## Sc3Ta2N3O4 (I-4m2, no. 119)
DFT (PBE) results
density of states N(E) averaged over approximately EF ± 0.4 eV: 0.413 states/eV per atom

## PVO4 (Cmmm, no. 65)
DFT (PBEsol) results
remark: not the ground state; doubtful
largest single-site spin moment (m_max): 0.921 μ_B
experimental value: PVO4 (Cmcm): ordered moment = 0.8 μB (for V, 2 K, neutron powder diffraction)

## ordered W0.8Mo0.2 (Fmmm, no. 69), (100) plane strained biaxially by -1%
EAM (force field) results
cell volume per atom: 15.7 Å³ per atom

## Ba2LaTaO6 (R-3, no. 148)
DFT (PBEsol) results
remark: without LO-TO splitting
highest-frequency Γ mode without LO–TO splitting: 773 cm-1

## CrNb2CN2 (Immm, no. 71), +3.6% equibiaxial strain in (001), other strain components zero
DFT (PBEsol) results
mean nearest-neighbour (NN) spacing: 2.155 Å
minimum first-shell distance around N: 2.146 Å
maximum first-shell N–neighbour separation r_max: 2.313 Å

## AgYO2 (P63/mmc, no. 194), (11-20) plane strained biaxially by -1%
PET-OMAD-S (machine-learned potential) results
total energy per atom referenced to zero strain: 2.634 meV/atom
average in-plane normal stress (+ tensile, − compressive): -2.578 GPa

## CuGaSeTe (P3m1, no. 156)
PET-MAD-S 1.6 (machine-learned potential) results
C44: 17.57 GPa
ν (Hill average): 0.306
longitudinal sound speed in the polycrystalline material: 3.893 km s⁻¹
polycrystalline shear wave velocity: 2.058 km s⁻¹
elastic-constant Debye temperature TD: 235.2 K

## B2PN, two-dimensional structure, +1.6% uniaxial strain along the shortest lattice vector, other dimensions fixed
DFT (PBEsol) results
remark: doubtful: the differences between the cells may be largely numerical noise or rounding
CBM effective mass: 0.56 m₀

## cubic antiperovskite Na3OCl, +2% equibiaxial strain in (001), other strain components zero
DFT-LDA results
static dielectric constant κ: 19.7

## D022 niobium trialuminide (I4/mmm, no. 139)
PET-OMat-S (machine-learned potential) results
remark: without LO-TO splitting
highest-frequency Γ mode without LO–TO splitting: 350 cm-1

## ordered Ge0.9Si0.1 (R3m, no. 160), (0001) plane strained biaxially by -2.4%
Tersoff (force field) results
cell volume per atom: 21.5 Å³ per atom

## ordered CaTe0.5Se0.5 (P4mm, no. 99), P4mm ordering, 33% unlike pairs
DFT (PBEsol) results
relative energy E_rel (reference: P4/nmm ordering): 5.019 meV/atom

## B11 TiCu
WC results
density of states N(E) averaged over approximately EF ± 0.2 eV: 0.622 states/eV per atom
average band velocity magnitude at EF: 3.838 10⁵ m/s

## YCuOTe (Pmm2)
DFT (PBE) results
cell volume per atom: 21.4 Å³ per atom

## BaAl2B2O7 (R32, no. 155), (0001) plane strained biaxially by -1.5%
DFT (PBEsol) results
remark: doubtful
harmonic average of the effective mass of holes over crystal directions: 4.928 m₀

## LiGaGe-type lithium zinc antimonide, external pressure of 6 GPa
PBE+D3 results
harmonic average of the effective mass of holes over crystal directions: 0.175 m₀

## FePt2Ni5 (P4/mmm, no. 123), (001) plane strained biaxially by -1.5%
DFT (PBEsol) results
a-axis length: 5.032 Å
lattice parameter c: 3.672 Å
calculated density: 13.21 g/cm^3
mean nearest-neighbour (NN) spacing: 2.512 Å
minimum first-shell distance around Ni: 2.507 Å
maximum first-shell Ni–neighbour separation r_max: 2.561 Å

## LiPt2Sn (Fm-3m)
DFT (PBEsol) results
density of states N(E) averaged over approximately EF ± 0.2 eV: 0.439 states/eV per atom
average band velocity magnitude at EF: 7.865 10⁵ m/s

## trirutile-type magnesium ditantalate
r2SCAN meta-GGA results
CBM effective mass: 1.66 m₀

## ScCu2InO4 (C2/m, no. 12), (001) plane strained biaxially by -2%
DFT-LDA results
total energy per atom referenced to zero strain: 8.336 meV/atom
average in-plane normal stress (+ tensile, − compressive): -4.809 GPa

## WC-type tungsten mononitride
DFT (PBEsol) results
remark: without LO-TO splitting
highest-frequency Γ mode without LO–TO splitting: 483 cm-1

## Sr2ZrTaO6 (P4/mmm)
MACE-MPA-0 (machine-learned potential) results
bulk modulus B: 162 GPa

## hcp Pd (P63/mmc)
GFN1-xTB (tight binding) results
frequency of the lowest Γ-point optical mode (negative values denote imaginary frequencies): 60.75 cm-1

## Au3Ag4In5 (P3m1), -0.5% biaxial strain in the (0001) plane
optB88-vdW results
density of states N(E) averaged over approximately EF ± 0.4 eV: 0.329 states/eV per atom

## monoclinic AlNbO4 (C2/m), +3.6% shear strain between [001] and [010]
DFT (PBEsol) results
calculated band-gap energy: 3.62 eV

## manganese(IV) oxide (MnO2) (P42nm, no. 102)
PET-OMat-S (machine-learned potential) results
cell volume per atom: 9.8 Å³ per atom
experimental value: MnO2 (P42/mnm): volume = 9.21 Å³/atom (diffraction)

## h-BN (P63/mmc)
GW (G₀W₀@PBE) results
calculated band-gap energy: 4.92 eV
experimental value: band gap = 6.0 eV (hexagonal, direct)

## dhcp gold
PW91 results
average band velocity magnitude at EF: 13.06 10⁵ m/s

## B6N5P (Cm), +2.4% biaxial strain in the (001) plane, other dimensions held
HSE06@PBE results
calculated smallest direct gap: 3.172 eV

## Y2Au2MgSn (P3m1, no. 156)
DFT-LDA results
cell volume per atom: 22.2 Å³ per atom

## MgTi2S2Se2 (C2/m, no. 12)
revPBE results
DOS at EF: 0.629 states/eV per atom

## simple cubic elemental tin
MACE-MPA-0 (machine-learned potential) results
bulk modulus B: 45 GPa
experimental value: Sn (I41/amd): bulk modulus = 58.2 GPa (cast)